Computed values

| crystal | space group | system | functional | remark | ionization potential (IP) [eV] | experimental value |
|---|---|---|---|---|---|---|
| Ga₃As₂Bi | #119 | (1 0 0) facet, 8.5 Å film | PBE | - | 4.3 | - |
| GeSe | - | Sb_Se defect in a sheet, under -1% of biaxial strain in its plane, 1 in 16 | PBE | doubtful | 5.0 | - |
| TiO2 | Pnma | (001) surface, 4.5 Å film | PBE | - | 6.3 | TiO2 (P42/mnm): ionisation energy 7.57 eV (single crystal, (001) face, UPS work function plus XPS valence-band edge) |
| YScN₂ | - | (11-20)-oriented slab, about 8 Å thick, with Al for the outermost Sc | PBEsol | - | 3.5 | - |
| Al₂SeS | - | Cd_Al defect (next to 1 Al and 3 S) in a sheet, 12.5% Cd | RPBE | doubtful | 6.0 | - |
| AgP₂BiSe₆ | #148 | nanosheet, 1 layer | PBE+D3(BJ) | doubtful | 5.6 | - |
| TiZrO₄ | #31 | (1 0 0) facet, 5.8 Å film | PBE | - | 7.5 | - |
| Zn₂SSe | #156 | (11-20) facet, 7.9 Å film | PBE | - | 6.0 | - |